First-principles data

At the PBEsol level, In3BSbPAs2 [Cm] (remark: without LO-TO splitting) shows a highest zone-center phonon of 602 cm⁻¹.
At the PBEsol level, WSe3 [Pbcm] shows a shear modulus (Hill average) of 4.47 GPa, a Young's modulus (Hill average) of 11.29 GPa, a highest zone-centre vibration of the computed cell of 338.6 cm⁻¹, a Poisson's ratio (Hill average) of 0.264, a longitudinal speed of sound in a polycrystal of 1.732 km/s and a transverse speed of sound in a polycrystal of 0.982 km/s.
At the HSE12s level, YAgS2 [P-421m, #113] shows a bulk modulus of 70 GPa.
According to LDA, 4H-ZnS [P63mc] (+1% uniaxial strain along [0001]) has an energy relative to the unstrained cell of 0.688 meV/atom and a uniaxial stress, positive in tension of 1.386 GPa.
According to r2SCAN, CaInGeH [P3m1, #156] has a lowest optical phonon at the zone centre (negative if imaginary) of 121.3 cm⁻¹.
According to PET-OMat-S (machine-learned potential), Al6MoWCo4 [I4/mmm] has a shear modulus (Hill average) of 85.72 GPa, a Young's modulus (Hill average) of 222.3 GPa, an elastic constant C11 of 298.5 GPa, an elastic constant C12 of 115.1 GPa, an elastic constant C13 of 149.8 GPa and an elastic constant C33 of 219.8 GPa.
According to HSE06, Sc2SeP [R-3m] has an elastic Debye temperature of 483.1 K.
According to r2SCAN-L, Sc2MoAl2Ga [C2/m, #12] has a formation energy of -0.47 eV per atom.
In the lab, unstrained Au (Fm-3m) shows a resistivity of 2.35 μΩ cm (DC) and an electron–phonon coupling constant of 0.13 (femtosecond pump-probe reflectivity). In the lab, unstrained Au (fcc, Fm-3m) shows a resistivity of 2.4 μΩ cm (293 K). At the r2SCAN level, Au [Fm-3m, #225] (+3% (111) biaxial strain) shows a resistivity from phonons at 300 K (in the basal plane) of 3.451 μΩ cm, a resistivity from phonons at 300 K (along c) of 2.924 μΩ cm, an electron-phonon coupling constant λ of 0.243 and an electrons' mean free path at 300 K of 27.44 nm.
According to PET-OMAD-S+D3(BJ) (machine-learned potential), Sr6SSe3Te2 [C2/m, #12] has a shear modulus (Hill average) of 27.54 GPa, a Young's modulus (Hill average) of 67.76 GPa, a highest zone-centre vibration of the computed cell of 192.7 cm⁻¹, a Poisson's ratio (Hill average) of 0.230, a longitudinal speed of sound in a polycrystal of 4.025 km/s and a transverse speed of sound in a polycrystal of 2.382 km/s.
According to PBEsol, GaAl2N3 [Immm, #71] has a formation energy of -0.98 eV per atom.
According to HSE06, ReRh2 [Immm] has a bulk modulus of 349 GPa.
At the r2SCAN level, GaAlB2Sb4 [Pmm2, #25] shows a volume of 23.4 Å³ per atom.
At the MS-PBEl level, ZnCd3SeTe3 [Pmm2, #25] shows a hole mass (harmonic mean over directions) of 0.181 m_e.
At the PBEsol+D3(BJ)-ATM level, MgPd2Sn [Fm-3m, #225] shows a volume of 16.0 Å³ per atom.
According to PBEsol, Co2Sn3 [P-3m1, #164] has a density of states within about 0.2 eV of the Fermi level of 0.514 states/eV per atom, a shear modulus (Hill average) of 43.01 GPa, a Young's modulus (Hill average) of 115.4 GPa, an elastic constant C11 of 163.9 GPa, an elastic constant C12 of 94.86 GPa and an elastic constant C13 of 94.32 GPa.
In the lab, unstrained GaN (P63mc) shows a highest zone-centre phonon of 692 cm⁻¹ (300 K, inelastic x-ray scattering). According to PBEsol, wurtzite GaN [P63mc] (+6.75% shear strain between [1-100] and [11-20]) (remark: without LO-TO splitting) has a highest zone-center phonon of 677 cm⁻¹.
According to PBEsol, CuZn2AlS4 [I-42m, #121] has a lowest optical phonon at the zone centre (negative if imaginary) of 85.65 cm⁻¹, a mean electronic relative permittivity of 6.517, a mean lattice thermal conductivity at 300 K of 15.26 W/(m K), a lattice thermal conductivity across the c axis at 300 K of 15.17 W/(m K), a lattice thermal conductivity along the c axis at 300 K of 15.43 W/(m K) and a mean lattice thermal conductivity at 300 K with a single isotope of each element of 15.57 W/(m K).
According to r2SCAN, Cs5HBr4 [C2/m, #12] has a density of 3.558 g/cm³, a mean distance to the nearest neighbour of 3.508 Å, a lattice constant a of 16.82 Å, a lattice constant b of 5.056 Å, a lattice constant c of 12.42 Å and a β of the conventional cell of 119.5 °.
At the optB86b-vdW level, Fe2Ni2Tl [R-3m, #166] shows a formation energy of 0.26 eV per atom.
At the AM05+SOC level, ScAuAg2 [I4/mmm, #139] shows a density of states within about 0.2 eV of the Fermi level of 0.395 states/eV per atom.
According to LDA, Cu2ZnTiS4 [I-42m, #121] has an electron effective mass of 1.04 electron masses.
According to HSE06, SrMg2N2 [P-3m1, #164] (+1.5% [1-100] uniaxial strain, lateral dimensions fixed) has a calculated smallest direct gap of 2.776 eV.
According to r2SCAN+rVV10, HgMn3STe3 [Amm2, #38] (remark: not the ground state) has a density of states within about 0.2 eV of the Fermi level of 0.064 states/eV per atom, a spin polarisation near the Fermi level of 55.73 % and a largest spin moment on one atom of 4.555 μB.
At the SevenNet-0 (machine-learned potential) level, Mn2CSb [P63/mmc, #194] (remark: doubtful: it relaxed to a cell whose proportions differ from the given one's by over 8%) shows a lowest optical phonon at the zone centre (negative if imaginary) of -95.94 cm⁻¹.
At the r2SCAN level, W2Ni6Mg3Zn [I4mm] shows a density of 9.130 g/cm³, a mean distance to the nearest neighbour of 2.581 Å, a lattice constant a of 3.831 Å, a lattice constant c of 21.27 Å, a mean distance from Zn to its 12 nearest neighbours of 2.614 Å and a mean distance from Mg to its 12 nearest neighbours of 2.655 Å.
At the r2SCAN level, Ti3Ga5 [Pmmm, #47] shows a volume of 15.4 Å³ per atom.
According to r2SCAN, Li2BaHfO4 [I-42m] (on the lattice of Li2BaTiO4) has a calculated smallest direct gap of 4.806 eV.
At the HSE06 level, Cu2Ga2Ge [P-3m1] shows a lowest optical phonon at the zone centre (negative if imaginary) of 58.15 cm⁻¹.
At the TM level, ZrRuAl [Cmcm, #63] shows a density of states within about 0.2 eV of the Fermi level of 0.575 states/eV per atom.
At the PBEsol level, TiHf4 [R-3m] (remark: doubtful) shows a largest spin moment on one atom of 0.825 μB.
At the r2SCAN level, Fe2As2O7 [C2/m, #12] (constrained to the Fe2P2O7 lattice) shows a largest spin moment on one atom of 3.510 μB.